r²SCAN run on GaV3O8 in Cm, uniaxial strain ε = -1.2% along [010] finished: volume per atom = 11.2 Å3/atom
BEEF-vdW run on Te2O3F2 in P-1, +2% biaxial strain in the (001) plane finished: calculated lowest direct band-gap energy E_dir = 3.599 eV
SevenNet-l3i5 (machine-learned potential) run on WGe2 in I4/mmm, (001) biaxial strain, ε = -2% finished: strain energy = 14.30 meV atom⁻¹, mean in-plane stress σ∥ (positive = tensile) = -7.865 GPa
r2SCAN+D3(BJ)-ATM run on GaInMg2Ba in I4mm finished: heat of formation = -0.40 eV/atom
vdW-DF3-opt1 run on Zn2Si in Fm-3m finished: C44 = 27.36 GPa, ν_VRH = 0.377, polycrystalline P-wave velocity = 4.524 km/s, transverse wave speed cT in a polycrystalline solid = 2.012 km/s, elastic Debye temperature θD = 265.5 K
PET-OMAD-S (machine-learned potential) run on Pd2Mo in Immm finished: volume per atom = 14.5 Å3/atom
PET-OMAD-S (machine-learned potential) run on ZrHf2Mg2 in I4/mmm finished: bulk modulus B0 = 68 GPa
PET-OMat-S (machine-learned potential) run on Au6PdMg in I4/mmm finished: C44 = 24.16 GPa, ν_VRH = 0.416, polycrystalline P-wave velocity = 3.131 km/s, transverse wave speed cT in a polycrystalline solid = 1.189 km/s, elastic Debye temperature θD = 154.7 K
GGA-PBEsol run on Y2GaInN4 in R3m, uniaxial strain ε = +3.6% along [11-20] (remark: doubtful) finished: relative permittivity εr (electronic contribution, averaged over directions) = 7.868, static refractive index n(0) averaged over directions = 2.805
r²SCAN run on ZrSiCSn in P3m1 finished: lowest zone-centre optic mode frequency (negative when imaginary) = 17.73 cm⁻¹
r²SCAN run on CdPb3Ga4O10 in P1 finished: modulus of rigidity (Hill average) = 29.15 GPa, E_Hill = 71.99 GPa, ν_VRH = 0.235, polycrystalline P-wave velocity = 3.427 km/s, transverse wave speed cT in a polycrystalline solid = 2.017 km/s
sX-LDA run on Al2GaAs2Sb in P3m1 finished: calculated band gap = 0.62 eV
HSE run on GaInAg2SeTe3 in P1, at 6 GPa finished: calculated band gap = 1.42 eV
r²SCAN run on Sn3Pt2Sc3 in P-62m finished: ρ = 8.963 g/cm^3, mean nearest-neighbor separation = 2.841 Å, unit-cell edge length a = 7.442 Å, lattice parameter c = 3.404 Å, average distance from the Pt site to its 11 nearest neighbors = 2.943 Å
GGA-PBEsol run on VSi in P213 finished: volume per atom = 12.9 Å3/atom
r2SCAN+rVV10 run on RuPdNi2 in P4/mmm, on the lattice of MnPdNi2 finished: DOS spin polarization near EF = -58.43 %, largest on-site spin moment = 1.974 μB
r²SCAN run on NiRhLa in Imma finished: average DOS within approximately ±0.2 eV of the Fermi level = 0.637 states/eV per atom, ħω_p (directional average) = 3.449 eV, ρ0λ averaged over transport directions = 14.71 10⁻¹⁶ Ω m²
HSE run on AlInAgZr in Pmmm finished: average DOS within approximately ±0.2 eV of the Fermi level = 0.281 states/eV per atom, mean Fermi velocity ⟨vF⟩ = 7.230 10⁵ m/s
r²SCAN run on MgSr3O4 in Cmmm finished: volume per atom = 15.3 Å3/atom
GAM run on Au4Ca2Ba2As3P in Cm, at 2 GPa finished: volume per atom = 25.0 Å3/atom
GGA-PBEsol run on BaSeI in Immm finished: volume per atom = 39.2 Å3/atom
r2SCAN+rVV10 run on Sb2Te3 in P21/m finished: volume per atom = 34.5 Å3/atom [experiment: Sb2Te3 (R-3m): volume = 31.97 Å³/atom (302 K, diffraction)]
r²SCAN run on Sn6SiC in P3m1, (0001) biaxial strain, ε = -0.75% finished: volume per atom = 28.0 Å3/atom
r2SCAN+SOC run on SnSi4Ge2C in Cm finished: calculated band gap = 0.00 eV